First-principles data

magnesium zinc sulfide (Mg2Zn3S5) (Imm2, orthorhombic) (-0.5% strain applied along the [010] axis) was studied in r²SCAN, where its volume equals 20.7 Å³ per atom.
intermetallic Sc3NbCo4 (P4/mmm, tetragonal) was studied in r²SCAN, where its volume equals 15.4 Å³ per atom.
Experimentally, C3H5N9 (P-1) has a volume of 9.92 Å³/atom (150 K, diffraction). Within rVV10, C3H5N9 (P-1, triclinic) is found to have a volume of 9.7 Å³ per atom.
Within PET-MAD-S 1.6 (machine-learned potential), francium rubidium tantalum telluride (FrRb2TaTe4) (I-42m, tetragonal) (I222 site ordering) is found to have a volume of 46.0 Å³ per atom.
Experiment gives TiS2 (P-3m1) a volume of 19.14 Å³/atom (diffraction). 1T-titanium disulfide (P-3m1, trigonal) was studied in r²SCAN+D3(BJ), where its volume equals 19.0 Å³ per atom.
When unstrained NbNi3 (I4/mmm) is measured, the volume is 12.14 Å³/atom (diffraction). γ''-NbNi3 (+1% strain applied along the [001] axis) was studied in r²SCAN, where its volume equals 12.1 Å³ per atom.
When NiSi (Pnma) is measured, the volume is 12.09 Å³/atom (diffraction). Within GGA-PBEsol, nickel monosilicide (Pmmn, orthorhombic) is found to have a volume of 11.4 Å³ per atom.
Within rVV10, C6H8B2Te4 (P-1, triclinic) (at 2 gigapascals) is found to have a volume of 14.2 Å³ per atom.
Within GGA-PBEsol, MnGeSe3 (Cmcm, orthorhombic) is found to have a volume of 20.1 Å³ per atom.
Within GGA-PBEsol, Hg2Zn2S3Te (R3m, rhombohedral) (+1% equibiaxial strain in (11-20)) is found to have a volume of 24.4 Å³ per atom.
Within PET-OMat-S (machine-learned potential), Cu3BiTe4 (C2/m) is found to have a volume of 25.2 Å³ per atom.
W2Mo2P5As3 (Cm, monoclinic) (at 1.5 gigapascals) was studied in r²SCAN, where its volume equals 15.5 Å³ per atom.
In experiments on C6H3I3 (P212121) at ambient pressure, the volume is 18.62 Å³/atom (161 K, diffraction). Within r²SCAN+D3(BJ), C6H3I3 (P2_12_12_1, orthorhombic) (at 4.5 gigapascals) is found to have a volume of 15.0 Å³ per atom.
BeMg3S2Te2 (R3m) was studied in MACE-MPA-0 (machine-learned potential), where its volume equals 26.0 Å³ per atom.
intermetallic Hf5Cd4Al (P4/mmm, tetragonal) (+0.5% equibiaxial strain in (001)) was studied in GGA-PBEsol, where its volume equals 19.8 Å³ per atom.
Within r²SCAN, Mg2RuH6 (Fm-3m) (at 6 GPa) is found to have a volume of 7.5 Å³ per atom.
SrCa2YTe4 (P2/m) was studied in MACE-MPA-0 (machine-learned potential), where its volume equals 32.7 Å³ per atom.
Within PET-MAD-S 1.6 (machine-learned potential), ZrNbSi2Bi2 (P4mm, tetragonal) (-2.4% strain applied along the [001] axis) is found to have a volume of 20.4 Å³ per atom.
Within MACE-MPA-0 (machine-learned potential), lanthanum copper germanide (LaCuGe) (P-6m2, hexagonal) (+1.5% equibiaxial strain in (0001)) is found to have a volume of 22.8 Å³ per atom.
Within r²SCAN, lead sulfide (Pb2S3) (P2_1/c, monoclinic) (at 1 gigapascals) is found to have a volume of 25.4 Å³ per atom.
Within PET-OMat-S (machine-learned potential), FeSeO (P21/c) is found to have a volume of 15.9 Å³ per atom.
Hg2Cd6S7Se (P3m1, trigonal) (-1% equibiaxial strain in (11-20)) was studied in PET-OMAD-S (machine-learned potential), where its volume equals 25.1 Å³ per atom.
intermetallic GdPdAl (Pnma, orthorhombic) was studied in r²SCAN, where its volume equals 20.1 Å³ per atom.
Within MACE-MPA-0 (machine-learned potential), CaPdSi (P21/c) is found to have a volume of 19.9 Å³ per atom.
Within GGA-PBEsol, intermetallic MnPtNi2 (P4/mmm, tetragonal) is found to have a volume of 12.1 Å³ per atom.
Within GGA-PBEsol, CdHg4Se2Te3 (C2/m, monoclinic) (at 1.5 gigapascals) is found to have a volume of 24.9 Å³ per atom.
Within GGA-PBEsol, tantalum niobium nitride (TaNbN2) (Pc, monoclinic) is found to have a volume of 10.7 Å³ per atom.
Within SevenNet-l3i5 (machine-learned potential), potassium ruthenium oxide (KRuO3) (R-3, rhombohedral) is found to have a volume of 15.0 Å³ per atom.
Within PET-OMat-S (machine-learned potential), Eu2O2Se (P-3m1, trigonal) is found to have a volume of 19.3 Å³ per atom.
Within GFN1-xTB (tight binding), intermetallic Nb8Fe (I4/mmm, tetragonal) is found to have a volume of 18.1 Å³ per atom.
In the lab, unstrained BaTi2O5 (C2) shows a volume of 12.70 Å³/atom (293 K, diffraction). Within MACE-MPA-0 (machine-learned potential), BaTi2O5 (Pnma) (-0.75% biaxial strain in the (100) plane) is found to have a volume of 14.9 Å³ per atom.
When MgSiP2 (I-42d) is measured, the volume is 20.65 Å³/atom (diffraction). Within PET-MAD-S 1.6 (machine-learned potential), chalcopyrite magnesium silicon phosphide is found to have a volume of 21.0 Å³ per atom.